First-principles data

| Compound | Symmetry | Functional | Result | experiment |
|---|---|---|---|---|
| B2 MgAg | Pm-3m | r2SCAN meta-GGA | elastic constant C44 55.05 GPa | C44 = 47.5 GPa (at 300 K, by ultrasonic pulse-echo, on a single crystal) |
| ordered Si0.5Ge0.5 | P3m1 | Tersoff (force field) | elastic constant C44 50.11 GPa; νH 0.234; empirically estimated Vickers hardness 8.436 GPa; polycrystalline longitudinal sound velocity 6.394 km s⁻¹; transverse sound velocity vt of the polycrystalline aggregate 3.770 km s⁻¹; Debye temperature from elastic wave velocities 448.9 K | - |
| C40 CrSi2 | - | MACE-MPA-0 (machine-learned potential) | elastic constant C44 144.7 GPa; νH 0.225; polycrystalline longitudinal sound velocity 8.809 km s⁻¹; transverse sound velocity vt of the polycrystalline aggregate 5.249 km s⁻¹; Debye temperature from elastic wave velocities 757.8 K | C44 = 149.1 GPa (single crystal), Poisson's ratio = 0.18, Debye temperature = 793 K (single crystal, from elastic constants, from the single-crystal elastic constants of Nakamura) |
| MgPd2Li | Fm-3m | r2SCAN meta-GGA | elastic constant C44 52.65 GPa; νH 0.317; polycrystalline longitudinal sound velocity 4.535 km s⁻¹; transverse sound velocity vt of the polycrystalline aggregate 2.348 km s⁻¹; Debye temperature from elastic wave velocities 320.9 K | - |
| ordered GaSe0.875S0.125 | P3m1 | PET-MAD-S 1.6+D3(BJ) (machine-learned potential) | elastic constant C44 9.69 GPa | - |
| InLiO2 | R-3m | MACE-MPA-0 (machine-learned potential) | elastic constant C44 29.46 GPa; νH 0.302; polycrystalline longitudinal sound velocity 5.171 km s⁻¹; transverse sound velocity vt of the polycrystalline aggregate 2.752 km s⁻¹; Debye temperature from elastic wave velocities 407.8 K | - |
| Al4ZnMgTe8 | F-43m | DFT (PBEsol) | elastic constant C44 32.39 GPa; νH 0.319; polycrystalline longitudinal sound velocity 3.943 km s⁻¹; transverse sound velocity vt of the polycrystalline aggregate 2.032 km s⁻¹; Debye temperature from elastic wave velocities 223.6 K | - |
| PdPtFe6 | P4/mmm | EAM (force field) | elastic constant C44 82.72 GPa; νH 0.368; polycrystalline longitudinal sound velocity 4.371 km s⁻¹; transverse sound velocity vt of the polycrystalline aggregate 1.996 km s⁻¹; Debye temperature from elastic wave velocities 290.1 K | - |